{"formula": "Li2AuBi", "sg": "F-43m, No. 216", "xc": "r2SCAN", "cell parameter a [angstrom]": 6.742, "crystal density [g/cm³]": 9.100, "average nearest-neighbor distance [angstrom]": 2.919, "experiment": "a = 6.65 Å (diffraction)"}
{"formula": "Ta5Ge3", "sg": "P6_3/mcm, No. 193", "xc": "PBE", "remark": "doubtful: it includes the strain energy of another functional's geometry", "enthalpy of formation [eV/atom]": -0.2}
{"formula": "ordered GeS0.25Te0.75", "sg": "Pm, No. 6", "case": "biaxial ε_∥ = +2.25%, (001) plane", "xc": "rev-vdW-DF2", "average volume per atom [Å³/atom]": 28}
{"formula": "Mn3PtPdNi", "sg": "Pmm2, No. 25", "xc": "PET-OMat-S (machine-learned potential)", "remark": "not the ground state", "G_VRH [GPa]": 42.30, "VRH-averaged elastic modulus E [GPa]": 113.3, "ν_H": 0.339, "speed of sound (longitudinal, polycrystalline) [km s⁻¹]": 4.114, "isotropic aggregate V_S [km s⁻¹]": 2.031, "Debye temperature derived from elastic moduli [K]": 280.5}
{"formula": "Hf3Zr2N5", "sg": "Immm", "xc": "PET-OMAD-S (machine-learned potential)", "average volume per atom [Å³/atom]": 12}
{"formula": "Na3In2CoO6", "sg": "C2/m, No. 12", "xc": "r2SCAN", "enthalpy of formation [eV/atom]": -1.8}
{"formula": "MnBiTe3", "sg": "C2/m", "xc": "PBE", "largest single-site spin moment (m_max) [μ_B]": 3.046}
{"formula": "In2NAs", "sg": "P-4m2", "xc": "PET-OMAD-S (machine-learned potential)", "average volume per atom [Å³/atom]": 21}
{"formula": "ordered W0.75Mo0.25O3", "sg": "P4, No. 75", "xc": "LDA", "remark": "doubtful", "electron effective mass [mₑ]": 0.23}
{"formula": "Hf3MoTi2N6", "sg": "C2/m", "xc": "LAK", "remark": "doubtful: it includes the strain energy of another functional's geometry", "enthalpy of formation [eV/atom]": -1.6}
{"formula": "ordered SrGa1.5Al2.5", "sg": "P2, No. 3", "case": "external pressure of 4 GPa", "xc": "PET-OMat-S (machine-learned potential)", "average volume per atom [Å³/atom]": 21}
{"formula": "CsBa2", "sg": "P63/mmc", "xc": "LDA", "remark": "doubtful", "average volume per atom [Å³/atom]": 67}